Q: What does DFT-PBE give for monoclinic Li₂MoO₆Te (P2₁/c, no. 14)?
A: The cell volume per atom is 12.7 Å³/atom.
Experimentally, it has a volume of 12.17 Å³/atom (293 K, diffraction).

Task: estimate the OFR2 result for pyrite-type platinum diarsenide.
Answer: cell volume per atom 17.9 Å³/atom
Measurements on it find a volume of 17.70 Å³/atom (diffraction).

Task: estimate the rVV10 result for monoclinic auric chloride (P2₁/c, no. 14).
Answer: cell volume per atom 25.9 Å³/atom
Experimentally, it has a volume of 26.81 Å³/atom (diffraction).

Q: What does HSE06+D3 give for orthorhombic ytterbium dichloride (Pbca, no. 61)?
A: The cell volume per atom is 24.6 Å³/atom.
In the lab, YbCl2 (Pbca) shows a volume of 25.61 Å³/atom (diffraction).

Task: estimate the r²SCAN-L result for chalcopyrite FeAgSe₂ (I4̄2d, no. 122).
Answer: cell volume per atom 24.3 Å³/atom

Q: What does DFT-HSE06 give for cubic Os₄LaSb₁₂ (Im3̄, no. 204)?
A: The cell volume per atom is 23.7 Å³/atom.

Task: estimate the rVV10 result for orthorhombic NiLuSi₃ (Cmmm, no. 65).
Answer: cell volume per atom 16.1 Å³/atom

Task: estimate the r²SCAN+D4 result for trigonal manganous bromide (P3̄m1, no. 164).
Answer: cell volume per atom 26.9 Å³/atom

Task: estimate the revTPSS result for 2H-molybdenum(IV) selenide.
Answer: cell volume per atom 20.9 Å³/atom

Task: estimate the r²SCAN0 result for D022 Pt₃V.
Answer: cell volume per atom 14.8 Å³/atom
Experiment gives it a volume of 14.36 Å³/atom (diffraction).

Task: estimate the revPBE+D3 result for Na3Sn2ClF6 (R-3c).
Answer: cell volume per atom 17.4 Å³/atom

Q: What does vdW-DF-cx give for A15 V₃Ge?
A: The cell volume per atom is 13.1 Å³/atom.
In experiments on it, the volume is 13.69 Å³/atom (diffraction).